Volume: calculated and measured

HoP (Fm-3m)
- calculated, r2SCAN+rVV10: 22.12 Å³/atom
- calculated, r²SCAN: 22.35 Å³/atom
- experiment: 22.26 Å³/atom (diffraction)
- experiment: 22.19 Å³/atom (diffraction)

cubic CsClO4
- calculated, PBEsol: 20.17 Å³/atom
- calculated, HSE06: 21.29 Å³/atom
- calculated, PW91: 20.86 Å³/atom
- experiment: 21.01 Å³/atom (diffraction)

antiperovskite Pr3InN (Pm-3m)
- calculated, PBE: 26.42 Å³/atom
- calculated, r²SCAN: 26.23 Å³/atom
- calculated, r2SCAN+rVV10: 25.92 Å³/atom
- experiment: 25.14 Å³/atom (diffraction)

C6H12CaO12S2 (P-1)
- calculated, r2SCAN+rVV10: 10.31 Å³/atom
- experiment: 10.56 Å³/atom (295 K, diffraction)

C8H16CuN8Ni (P-1)
- calculated, r2SCAN+rVV10: 9.27 Å³/atom
- experiment: 10.11 Å³/atom (diffraction)

NaNb3O8 (Pmmn)
- calculated, r²SCAN: 14.21 Å³/atom
- calculated, HSE06: 14.26 Å³/atom
- experiment: 14.05 Å³/atom (diffraction)

HoAu3Al7 (R-3c)
- calculated, r2SCAN+rVV10: 17.6 Å³/atom
- calculated, r²SCAN: 17.75 Å³/atom
- calculated, PBEsol: 17.59 Å³/atom
- experiment: 17.58 Å³/atom (diffraction)

Mn(SCN)2 (C2/m)
- calculated, r2SCAN+rVV10: 17.4 Å³/atom
- experiment: 18.02 Å³/atom (2 K, diffraction)